Calculated properties

hybrid DFT (HSE06) predicts that V_Fe^0 in SnFeLaSrO6 in Pc, monoclinic (40-atom simulation cell) (remark: not the ground state) has an average outward breathing displacement of the defect's nearest neighbours of 0.142 angstrom and a maximum host-atom displacement of 0.296 angstrom. DFT (PBEsol) gives Au3Pt(1 1 0) surface in P4/mmm, tetragonal (4.1 Å slab) an electron work function of 5.6 eV. DFT (LDA) gives the (0 1 0) facet of PbTiO3 (PTO) in C2/m, monoclinic (3.8 Å slab) a VBM depth below vacuum of 5.8 eV. Measurements on PbTiO3 (P4mm) find an ionisation energy of 6.9 eV (valence band maximum relative to vacuum). DFT (PBEsol) predicts that Ni_Pt^0 in ZnNiPtHf in I-4m2, tetragonal (32-atom simulation cell) has a near-Fermi-level density of states (DOS, window half-width ≈ 0.4 eV) of 0.509 states/eV per atom. BEEF-vdW gives Na substituting for Hf in HfZr3Bi4 in Pmmn (1 in 4) a near-Fermi-level density of states (DOS, window half-width ≈ 0.4 eV) of 0.591 states/eV per atom. r2SCAN+D3(BJ) gives TiZr2Se6 in P-3m1, trigonal an a of 3.713 angstrom and a c-axis length of 18.32 angstrom. r2SCAN+SOC predicts that Ta2Hf3Ge3 in P63/mcm, hexagonal has a near-Fermi-level density of states (DOS, window half-width ≈ 0.4 eV) of 0.485 states/eV per atom. DFT (PBEsol) gives Ga4IrFeY2(1 1 0) surface in Amm2, orthorhombic (8.9 Å slab) (remark: not the ground state) an electron work function of 4.0 eV. DFT (PBEsol) predicts that Au2BaP4(1 0 0) surface in Fddd, orthorhombic (4.9 Å slab) has a mean nearest-neighbour distance of 2.382 angstrom, a vertical distance between the film's topmost and bottommost nuclei of 3.372 angstrom and a minimum atomic pair distance r_min of 2.157 angstrom. hybrid DFT (HSE06) predicts that Ru2CaSr3O9 in P21/c, monoclinic (remark: not the ground state; doubtful: it includes the strain energy of another functional's geometry) has an enthalpy of formation of -2.2 eV/atom. MACE-MPA-0 (machine-learned potential) gives V substituting for Nb in NbRu2Al in Fm-3m (1 in 8) a ΔE_sub of 0.1 eV. PBEsol+U gives CoAgF4(0 1 0) surface in Cmmm, orthorhombic (7.2 Å slab) (remark: not the ground state) a VBM depth below vacuum of 7.3 eV. PET-OMat-S (machine-learned potential) predicts that the (010) surface of Na3SbCo2O6 in C2/m (9.1 Å film) has a surface formation energy of 0.8 J/m2. HISS predicts that V_Sb^0 in SnPd2BaSb in P4/nmm, tetragonal (30-atom simulation cell) has a near-Fermi-level density of states (DOS, window half-width ≈ 0.4 eV) of 0.376 states/eV per atom. r2SCAN+SOC predicts that P_B in W2B (ditungsten boride) in I4/mcm, tetragonal (substitution level 1/8) has a near-Fermi-level density of states (DOS, window half-width ≈ 0.4 eV) of 0.503 states/eV per atom. r2SCAN+D3(BJ) gives β-InSe in P63/mmc a theoretical widest band gap in the vicinity of the Fermi level of 0.867 eV and a theoretical HOMO-LUMO energy gap ΔEHL of 0.867 eV. As measured, it has a band gap of 1.34 eV (single crystal, 17 K, optical absorption edge). hybrid DFT (HSE06) gives Ag8Ni(1 1 0) surface in I4/mmm, tetragonal (6.0 Å slab) an electron work function of 4.1 eV. DFT (r2SCAN) gives In2Ag2Au3(1 0 0) surface in C2/m, monoclinic (5.9 Å slab) (remark: doubtful: it includes the strain energy of another functional's geometry) a surface formation energy of 0.7 J/m2. DFT (PBEsol) predicts that V_Ta^0 in a sheet of TaNaOCl4 (vs. pure elements, 28 atoms/cell) has an E_f of 12.2 eV. PBEsol+DMFT gives kotulskite (palladium monotelluride) in P63/mmc, hexagonal a largest long-lived d-shell local moment in the paramagnetic state of 0.025 Bohr magnetons, a maximum short-time (τ = 0) d-shell moment of 0.747 Bohr magnetons and a quasiparticle mass renormalization of 1.032. r2SCAN+rVV10 predicts that Ag substituting for Hg in HgCr2Se4 in I41/amd (1 in 4) (remark: doubtful: it includes the strain energy of another functional's geometry) has a ΔE_sub of 0.4 eV. MACE-MPA-0 (machine-learned potential) gives In3Cu2RhMg3 in P-62m, hexagonal a C44 of 19.93 GPa, a Poisson's ratio (Hill) of 0.324, a longitudinal sound velocity vl (polycrystalline) of 3.804 km s⁻¹, a polycrystalline transverse sound velocity of 1.939 km s⁻¹ and a Debye temperature derived from elastic moduli of 244.2 K. r2SCAN+D3(BJ) predicts that TaTi2SnSe8 in P3m1 has a near-Fermi-level density of states (DOS, window half-width ≈ 0.4 eV) of 0.331 states/eV per atom. DFT (PBEsol) predicts that Cl_I in CsGeBrI2 in P1, triclinic (substitution level 1/14) has a theoretical widest band gap in the vicinity of the Fermi level of 0.522 eV and a theoretical HOMO-LUMO energy gap ΔEHL of 0.522 eV. r2SCAN+rVV10 predicts that Pd substituting for Pt in PtNi3GeSi3 in R3 (1 in 4) has a ΔE_sub of 0.1 eV. sX-LDA gives MgCdTeS in Cm a theoretical electronic band gap of 1.6 eV. DFT (r2SCAN) predicts that Al5V4(0 0 1) surface in I4/mmm, tetragonal (3.5 Å slab) has a surface formation energy of 2.0 J/m2. DFT (LDA) predicts that a neutral Si interstitial in SnSi4 in Imma (50-atom cell) (remark: doubtful) has a net spin magnetic moment per cell of 0.000 Bohr magnetons. hybrid DFT (HSE06) predicts that Mg3Zn4CdS2Se2Te4 in P1 has a cell volume per atom of 27 Å^3/atom. PET-MAD-S 1.6 (machine-learned potential) predicts that AlK2F6(11-20) surface in P-3m1, trigonal (11.2 Å slab) has a surface formation energy of 0.4 J/m2. DFT (LDA) gives LiCsSeO4 in F-43m, cubic (remark: doubtful) a hole effective mass (harmonic mean over directions) of 2.811 m0. DFT (PBEsol) predicts that the (110) surface of Ti5RuFe4 in P4/mmm (4.2 Å film) has an electron work function of 4.4 eV.